Q: What does DFT-r2SCAN give for NaCaLaRuO6 (Pc)?
A: The modulus of rigidity (G) is 48 GPa and the Young's modulus is 124 GPa.

Q: What does DFT-r2SCAN give for Ta8Sn (Immm)?
A: The cell volume per atom is 18 Å³/atom.

Measurements on HfRh (Pm-3m) find a formation enthalpy of -192 kJ/mol (give or take 0.023).
Q: What does DFT-r2SCAN give for B2 HfRh?
A: The ΔEf is -0.9 eV/atom.

Task: estimate the DFT-r2SCAN result for the ScZr2Ga2(101) surface (P4/mbm).
Answer: surface energy σ 1.9 J/m2

Task: estimate the DFT-r2SCAN result for the ordered W0.25Mo0.75(111) surface (Fm-3m).
Answer: surface energy σ 3.3 J/m2

Q: What does DFT-r2SCAN give for KNaTe (Pnma)?
A: The self-trapped hole level depth is 0.72 eV and the energy gain upon hole self-trapping is 0.092 eV.

Q: What does DFT-r2SCAN give for interstitial chlorine (Cl_i) in ordered ZnTe0.8Se0.2 (P3m1)?
A: The volume change on inserting one Cl atom is 20.3 Å^3 and the difference in total cell magnetic moment (with minus without one interstitial Cl atom) is 0.00 μ_B.

Task: estimate the DFT-r2SCAN result for the Ca3Cu2Al7(10-11) surface (R-3m) (remark: on (10−11), next to Al and Ca).
Answer: r2SCAN dissociative adsorption energy of H2 (adjacent fragments) -0.70 eV